First-principles data

In experiments on unstrained ZnS (F-43m), the highest zone-centre phonon is 277 cm⁻¹ (Raman scattering at room temperature).
Q: What does PET-OMat-S+D3(BJ) (machine-learned potential) give for wurtzite ZnS [P63mc] (+2.25% uniaxial strain along [0001]) (remark: without LO-TO splitting)?
A: The highest Γ-point phonon frequency is 326 1/cm.

Task: estimate the GGA-PBE result for BaCaCd4Sb4 [P2/m] (+4.5% uniaxial strain along [010]).
Answer: lattice parameter a 7.824 Å, lattice constant b 5.023 Å, unit-cell edge length c 8.167 Å, ρ_calc 5.764 g/cm3, mean nearest-neighbour distance 3.014 Å and d_min(Ca–first shell) 3.345 Å

Q: What does HSE06@PBE give for AlInO3 [R3c]?
A: The calculated lowest direct band-gap energy E_dir is 3.800 eV.

Task: estimate the GGA-PBE result for a nanosheet of Bi2STe2 (remark: doubtful).
Answer: conduction band minimum below the vacuum level 5.04 eV

Task: estimate the GGA-PBEsol result for Zn5S2Se2Te [I-4m2] (uniaxially strained by +1% along [001]).
Answer: calculated band-gap energy 1.05 eV

Task: estimate the HSE06@PBE result for a sheet of MoSeTe.
Answer: IP 5.09 eV

Task: estimate the GGA-PBEsol result for Ti3W3C5 [Cm].
Answer: formation energy per atom -0.59 eV/atom

Measurements on LaB6 (Pm-3m) find a formation enthalpy of -400 kJ/mol (cubic hexaboride).
Task: estimate the GGA-PBEsol result for LaB6 [Pm-3m].
Answer: formation energy per atom -0.55 eV/atom

Task: estimate the revTPSS result for a sheet of Zn3CoBr8.
Answer: magnetic moment 0.25 μB per atom

Task: estimate the PBE+D3(BJ) result for CaH2O2 [P-3m1] (+0.75% biaxial strain in the (0001) plane).
Answer: εzz (z normal to the (0001) plane) -0.414 %

Task: estimate the r²SCAN result for Si2CGe [I-42d].
Answer: mean atomic volume 14.9 Å^3/atom

Q: What does PET-OMat-S (machine-learned potential) give for Hf5CN4 [R-3m]?
A: The formation energy per atom is -1.67 eV/atom.